Computed values

## CsCl-type LaHg (Pm-3m)
r2SCAN results
volume: 29.6 Å³/atom
measured: volume = 28.85 Å³/atom (diffraction)

## LiCuO2 (C2/m)
PBEsol results
magnetic moment: 0.00 μB/atom

## Mn3Cd3As2Te3 (Imm2)
r²SCAN+rVV10 results
volume: 28.0 Å³/atom

## RbAgPSe3 (C2/m)
r²SCAN+rVV10 results
magnetic moment: 0.00 μB/atom

## OsB (P-6m2), NSP calculation
r2SCAN results
formation energy: -0.26 eV/atom

## CsCaBi (P4/nmm)
r2SCAN results
electronic permittivity by r2SCAN: 6.12

## KCdAs (P63/mmc)
DD-RSH-CAM with spin-orbit coupling results
theoretical band gap: 0.53 eV

## MnWO4 (I4_1/a)
r²SCAN+U results
largest atomic moment: 4.41 μB
magnetisation: 0.00 T
lead of parallel spins over the best other order: -2 meV per magnetic atom
measured: MnWO4 (P2/c): ordered moment = 4.42 μB (for Mn)

## CaSn (Pm-3m)
PBE results
magnetic moment: 0.00 μB/atom

## Zr5PtP (Cc)
r2SCAN results
formation energy: -0.79 eV/atom

## Ag3TaS4 (P-43m)
r2SCAN results
magnetic moment: 0.00 μB/atom

## Y2ScB4N (R-3m)
PBE results
density: 4.87 g/cm³
energy above competing phases: 56 meV/atom
cohesive energy: 6.25 eV/atom
states at Fermi level: 0.26 per eV per atom

## HoTeF (R-3m)
r²SCAN+rVV10 results
volume: 25.1 Å³/atom

## GdHfN2 (Fd-3m)
PBE results
shear modulus: 144.4 GPa
Young's modulus: 350 GPa

## Li2CO3 (P6_1)
PBE0 results
formation energy: -1.97 eV/atom
measured: Li2CO3 (C2/c): formation enthalpy = -1200 kJ/mol (thermochemical compilation)

## LaOs2Si2 (I4/mmm)
r2SCAN results
volume: 17.9 Å³/atom